r2SCAN predicts that the (110) surface of ZrGeSi [F222] (thickness t = 4.4 Å) has a density of states within about 0.4 eV of the Fermi energy of 0.557 states/eV per atom.

AM05 gives the (010) surface of monoclinic LiBO2 (thickness t = 4.4 Å) an ionisation energy of 7.55 eV.

PET-OMAD-S (machine-learned potential) predicts that a neutral magnesium self-interstitial in D019 Mg3Sn (Sn-rich limit, 24-atom supercell) has a defect formation energy of 1.79 eV.

PBE+D3(BJ) predicts that Mo2V2S5Se3 [P3m1] has an a-axis length of 3.195 Å and a lattice constant c of 24.22 Å.

LDA predicts that the (010) surface of orthorhombic PdSi (thickness t = 6.9 Å) has a γ_surf of 1.84 J m⁻².

HSE06@PBE predicts that gold at the mercury position in a sheet of HgSO4 (sublattice concentration 1/4) has an electron affinity of 6.15 eV.

r2SCAN gives a neutral missing niobium atom in HfNbS4 [P-3m1] (24-atom cell, chemical potentials of the pure elements) (remark: doubtful: it includes the strain energy of another functional's geometry) a defect formation energy of 4.94 eV.

Experimentally, BN (hexagonal (h-BN), P63/mmc) has a smallest direct gap of 6.4 eV (film, 300 K, photocurrent spectroscopy). GLLB-SC predicts that the (11-20) surface of w-BN (thickness t = 6.4 Å) has a computed direct band gap of 6.701 eV.

PBE+D3 predicts that cadmium at the mercury position (1-fold site) in Hg2Ga2Se3Te [P3m1] (Cd doping level: 25%) has a density of states within about 0.4 eV of the Fermi energy of 0.435 states/eV per atom.

rev-vdW-DF2 gives ordered Sc0.5In0.5N [R3m] an electron band mass of 0.21 m_0.

r2SCAN+D3(BJ) predicts that a sheet of ordered GaSe0.5S0.5 [R3m] (layer count 1) has a computed E_gap of 2.70 eV.

PBE gives NiAuSn2 [P-3m1] a volume per atom of 20.2 Å³/atom.